Computed values

MnNi3Ga2 (P-3m1), +0.75% isotropic strain within the (0001) plane by r²SCAN -> cell volume per atom 12.1 Å^3/atom
AlB2P3 (P3m1), under 5 GPa pressure by PET-MAD-S 1.6 (machine-learned potential) -> cell volume per atom 13.7 Å^3/atom
Nb2VAu (P4/mmm) by WC -> cell volume per atom 16.5 Å^3/atom
V3MoRu2 (P4/mmm) by r2SCAN+SOC -> cell volume per atom 13.7 Å^3/atom
SrGeN2O8 (C2/m) by r²SCAN -> cell volume per atom 10.7 Å^3/atom
MnAl2 (P6/mmm) by r²SCAN (remark: not the ground state) -> cell volume per atom 15.1 Å^3/atom
MgYAuAg (F-43m) by GGA-PBEsol -> cell volume per atom 20.1 Å^3/atom
Ti2Mo2Pt (I4/mmm) by GGA-PBEsol -> cell volume per atom 15.3 Å^3/atom
RhPt3 (P4/mmm) by MACE-MPA-0 (machine-learned potential) -> cell volume per atom 15.3 Å^3/atom
Na3AlGa2O6 (C2/m) by r²SCAN -> cell volume per atom 9.9 Å^3/atom
HfMoB4 (Immm) by GGA-PBEsol -> cell volume per atom 9.1 Å^3/atom
Pd4Au (Fmmm) by r²SCAN -> cell volume per atom 15.4 Å^3/atom
Mn2RhGe (P4/mmm) by MS-B86bl -> cell volume per atom 13.8 Å^3/atom
MgMoSe4 (P2/c) by LDA -> cell volume per atom 22.1 Å^3/atom
HfZr2Ta3Mn6 (Cmmm) by GGA-PBEsol (remark: doubtful: it relaxed to a cell whose proportions differ from the given one's by over 8%) -> cell volume per atom 14.6 Å^3/atom
K2GaYO4 (P2/m) by LDA -> cell volume per atom 13.5 Å^3/atom
Pb2Sb2STe4 (R3m) by r2SCAN+rVV10 -> cell volume per atom 32.4 Å^3/atom
AgCuPbSiTe4 (I-4) by r2SCAN+rVV10 -> cell volume per atom 30.9 Å^3/atom
InGa6P7 (R3m) by GGA-PBEsol -> cell volume per atom 20.8 Å^3/atom
Nb4Mo (I4/m) by HSEsol -> cell volume per atom 16.9 Å^3/atom
indium gallium zinc oxide (R3m), -3% [11-20] uniaxial strain by GGA-PBEsol -> cell volume per atom 11.6 Å^3/atom
BaIr2Sb2 (I4/mmm) by PET-OMat-S (machine-learned potential) -> cell volume per atom 25.7 Å^3/atom
TiAg2 (P6/mmm) by HISS -> cell volume per atom 17.1 Å^3/atom
hexagonal germanium(IV) oxide by TM -> cell volume per atom 13.1 Å^3/atom [experimental value: volume 13.54 Å³/atom (298 K, diffraction)]